DFT results

According to r²SCAN, trigonal LiAgTiF₆ [#163] has a calculated band-gap energy of 2.57 eV.
At the r2SCAN, with HSE06's ε∞ level, monoclinic NpNbO₄ [#15] shows a frequency of the highest optical mode at the Γ point (LO–TO splitting included) of 785 cm-1.
According to TASK, orthorhombic BaSiN₂ [#64] has a calculated band-gap energy of 4.35 eV. Measurements on BaSiN2 (Cmce) find an optical gap of 4.1 eV (roughly, at an unstated temperature).
At the r2SCAN0 level, monoclinic Ag₈Bi₇OsF₃₂ [#12] shows a magnetization M of 0.02 Bohr magnetons per atom.
According to r2SCAN+rVV10, monoclinic Al₂Si₂O₇ [#15] has a volumetric mass density of 3.22 g/cc, a decomposition energy ΔE_d (compound minus competing phases) of 13 meV atom⁻¹ and a cohesive energy (E_coh) of 6.56 eV per atom. In experiments on Al2Si2O7 (metakaolinite), the density is 2.6 g/cm³ (298 K).
At the r2SCANh level, Mg15SnTa8N24 [P1] shows a volume of 13.4 A^3/atom.
According to HSE, Ba7SnW8N24 [P1] has a calculated band-gap energy (incl. SOC) of 2.15 eV, a volumetric mass density of 7.11 g/cc and a decomposition energy ΔE_d (compound minus competing phases) of 100 meV atom⁻¹.
At the r²SCAN level, orthorhombic Y₇Cu₂Te₂ [#44] (remark: the magnetic order is undecided) shows a largest atom-resolved magnetic moment of 0.16 μB, a magnetization of 0.00 T, an absolute DOS spin polarization at E_F of 0.00 % and an energy gain of the FM state over the most stable alternative spin configuration of -1 meV per magnetic atom.
At the r²SCAN level, Ni2BeSi [Fm-3m] shows a formation energy from the elements of -0.52 eV per atom.
According to r2SCAN+U+rVV10, the (112) surface of alpha-TeO2 [P41212] has an E_surf of 0.71 J m⁻².
At the the study of a defect in HSE06 (with r2SCAN's lattice and size correction) level, a Br dopant on an O site (BrO) in rhombohedral Ba₃W₂O₉ [#167] shows a depth of the defect donor level from the conduction band edge (HSE06 hybrid functional) of 1.57 eV, a defect acceptor charge transition level (CTL) relative to E_V from the HSE06 hybrid functional of 3.96 eV and a HSE06 depth of the defect's deepest level from the nearer band edge of 1.57 eV.
According to a hydrogen-like model (on r2SCAN+rVV10's band mass), the Al interstitial (Alᵢ) in monoclinic Ag₂HgSiTe₂Se₂ [#5] (remark: a hydrogen-like estimate) has a donor level below the CBM of 0.01 eV.
At the r2SCAN+rVV10 level, orthorhombic NaAlI₄ (sodium aluminum iodide) [#62] shows a magnetization M of 0.00 Bohr magnetons per atom.
According to r2SCAN+rVV10, cubic SiAs₄Te₈ [#216] has a volumetric mass density of 5.57 g/cc, a decomposition energy ΔE_d (compound minus competing phases) of 40 meV atom⁻¹ and a cohesive energy (E_coh) of 2.84 eV per atom.
According to G₀W₀@r2SCAN, pyrochlore lanthanum cerate (start: r²SCAN) has a smallest direct quasiparticle gap from G0W0 on top of r2SCAN of 4.49 eV and a direct QP gap minus fundamental QP gap (G_0W_0 from r2SCAN) of 0.06 eV.
At the r2SCAN+rVV10 level, orthorhombic CuInTeS [#24] shows a volume of 25.2 A^3/atom.
According to r²SCAN, monoclinic Tb₂Ir₂Hg (101) [#15] has an E_vac − E_F of 3.69 eV.
At the r²SCAN level, tetragonal Pr₂Zn [#139] (remark: 4f moments left out) shows a magnetization M of 0.26 Bohr magnetons per atom.
According to r²SCAN, rhombohedral InCrO₃ [#148] has a formation energy from the elements of -2.09 eV per atom.
According to r2SCAN+rVV10, the (110) surface of alacranite (As8S9) [P2/c] has an E_surf of 0.15 J m⁻².
According to r²SCAN, pyrite iridium dioxide has a largest atom-resolved magnetic moment of 0.28 μB, a magnetization of 0.25 T, an absolute DOS spin polarization at E_F of 22 % and an energy gain of the FM state over the most stable alternative spin configuration of 12 meV per magnetic atom.
According to r²SCAN, β-bismuth orthoniobate (012) has an E_surf of 0.65 J m⁻².
According to HSE, zinc-blende GaN [F-43m] has a calculated smallest direct gap of 3.00 eV, a calculated band-gap energy (incl. SOC) of 3.00 eV, a volumetric mass density of 6.11 g/cc and a decomposition energy ΔE_d (compound minus competing phases) of 10 meV atom⁻¹. Experiment gives it a band gap of 3.23 eV (cubic, 300 K), a band gap of 3.27 eV (zinc-blende, approximate value) and a density of 6.095 g/cm³ (zincblende).
According to r2SCAN+U, Zn7Ni8CoO16 [R-3m] has a volumetric mass density of 6.83 g/cc and a decomposition energy ΔE_d (compound minus competing phases) of 55 meV atom⁻¹.
According to r²SCAN, Ca2Pd2Bi [Fdd2] has a volumetric mass density of 6.98 g/cc, a decomposition energy ΔE_d (compound minus competing phases) of 109 meV atom⁻¹, a cohesive energy (E_coh) of 3.66 eV per atom and a density of states at the Fermi energy of 0.63 per eV per atom.
According to r²SCAN, BaPd2S4 [P21/m] has a volume of 23.4 A^3/atom.
According to r2SCAN+rVV10, orthorhombic ScAuAl₂ (130) [#63] has an E_surf of 1.60 J m⁻².
According to HSE, monoclinic Cs₂NaVO₄ [#11] has a calculated smallest direct gap of 5.68 eV and a calculated band-gap energy (incl. SOC) of 5.58 eV.
According to r2SCANh, trigonal YBi₃Si₆O₁₈ [#143] has a volume of 13.5 A^3/atom.
According to GGA-PBEsol, orthorhombic CoPSe (cobalt phosphoselenide) [#61] has a volumetric mass density of 6.56 g/cc and a decomposition energy ΔE_d (compound minus competing phases) of -49 meV atom⁻¹. Experiment gives CoPSe (Pbca) a density of 6.39 g/cm³ (pararammelsbergite type, 298 K, X-ray density).
At the BEEF-vdW level, orthorhombic NbFeAl [#63] shows a magnetization M of 0.00 Bohr magnetons per atom.
According to r2SCAN+rVV10, monoclinic BaSc₂F₈ [#5] has a magnetization M of 0.00 Bohr magnetons per atom.